Computed values

We ran r2SCAN+D4 on In(OH)3 (R-3) and found that its average volume per atom is 9.0 A^3/atom.

When Sc3CrO6 (R-3, #148) is calculated with PBE+D3, the maximum Gamma-point phonon wavenumber with the LO-TO correction is 710 1/cm.

We ran optB88-vdW on fcc Cs and found that its lattice parameter along the a axis is 7.461 Å.

When AlAs is calculated with HSE06+D3, the lattice parameter along the a axis is 5.616 Å. In the lab, AlAs (F-43m) shows a = 5.66 Å (zincblende, 291 K).

When TbMnO3 (Pnma, #62) is calculated with PBEsol (remark: in its own antiferromagnetic order; 4f moments left out), the net magnetization is 0.00 μB per atom.

When pyrite-type OsS2 is calculated with revPBE+D3, the ΔHf is -0.56 eV/atom. Measurements on it find a formation enthalpy of -34.9 kcal/mol (298 K).

When Pb3(B3O7)(NO3) (Pnma, #62) is calculated with optB86b-vdW, the ΔHf is -1.72 eV/atom.

We ran r²SCAN on jalpaite (Ag3CuS2) and found that its ΔHf is -0.12 eV/atom.

When orthorhombic LuFeO3 (Pnma, #62) is calculated with PBE0, the lattice parameter along the a axis is 5.543 Å, the b-axis length is 7.584 Å and the cell parameter along the c axis is 5.209 Å. When LuFeO3 (Pnma) is measured, a = 5.215, b = 5.554, c = 7.564 Å (orthorhombic perovskite, Pbnm setting, powder XRD, on the paper's own axes).

We ran PBE on KB6 (Pm-3m) and found that its ΔHf is -0.03 eV/atom.

We ran BLYP on Ba2YTaO6 (Fm-3m) and found that its calculated Eg is 3.45 eV. As measured, it has a band gap of 4.6 eV (powder, diffuse reflectance).

We ran optB88-vdW on rock-salt RbF (Fm-3m, #225) and found that its G (polycrystalline average) is 15.1 GPa, its polycrystalline elastic modulus E is 38.8 GPa, its polycrystalline Poisson's ratio ν is 0.288, its stiffness matrix element C11 is 67.9 GPa, its stiffness matrix element C12 is 12.0 GPa and its stiffness matrix element C13 is 12.0 GPa. In the lab, it shows a shear modulus of 12.7 GPa (single crystal, Voigt-Reuss-Hill average of single-crystal constants), a Young's modulus of 33.35 GPa (NaCl structure, polycrystal, 298 K, Voigt-Reuss-Hill average of single-crystal constants, from single-crystal elastic constants), a Poisson's ratio of 0.299 (rock salt, 295 K, Hill average of single-crystal constants, ultrasonic pulse), a C11 of 55.25 GPa (300 K) and a C12 of 13.95 GPa (300 K).

We ran HSE06 on ottemannite Sn2S3 (Pnma, #62) and found that its average volume per atom is 25.3 A^3/atom. In the lab, it shows a volume of 23.34 Å³/atom (diffraction).

We ran PBE on BiMg2VO6 (Pnma, #62) (remark: of the electrons alone, at long wavelengths) and found that its index of refraction (n) is 1.99 and its birefringence is 0.168.

We ran HSE06 on CdTe and found that its long-wavelength transverse optical (TO) phonon frequency is 135 1/cm. When it is measured, the zone-centre TO phonon is 140 cm⁻¹ (zincblende, 300 K, FIR reflectivity and Raman).

We ran HSE06 on NaInO2 (R-3m, #166) and found that its lattice parameter along the a axis is 3.238 Å and its cell parameter along the c axis is 16.391 Å. In experiments on it, a = 3.235, c = 16.35 Å (CsCl2I type).

We ran PBE0 on spinel ZnFe2O4 (Fd-3m, #227) (remark: the highest of several) and found that its longitudinal-optical (LO) phonon frequency at the Brillouin zone center is 647 1/cm.

We ran PBEsol+U on Ho-211 (BaHo2CuO5) (with r2SCAN cell and atomic positions) (remark: on the structure from r²SCAN) and found that its high-frequency dielectric constant ε∞ is 5.19.

We ran r²SCAN on NiAs-type PtSn (P6_3/mmc, #194) and found that its average volume per atom is 20.3 A^3/atom. Experiment gives it a volume of 19.81 Å³/atom (diffraction).

When orthorhombic Ag8GeS6 is calculated with OFR2 (remark: it relaxed far from the starting structure), the ΔHf is -0.17 eV/atom. As measured, it has a formation enthalpy of -287.9 kJ/mol (powder, 298 K, EMF with Ag4RbI5 solid electrolyte).

When Ca5(BO3)3F (Cm, #8) (with r2SCAN cell and atomic positions) is calculated with QSGW, the calculated Eg is 9.04 eV.

We ran PBE on MnWO4 (P2/c) and found that its incompressibility is 119 GPa. As measured, it has a bulk modulus of 131 GPa (single crystal, high-pressure single-crystal diffraction of Macavei and Schulz).

When covellite CuS (P63/mmc) is calculated with optB88-vdW, the net magnetization is 0.00 μB per atom.

When Ni2ZrSn (Fm-3m) is calculated with OFR2, the ΔHf is -0.51 eV/atom.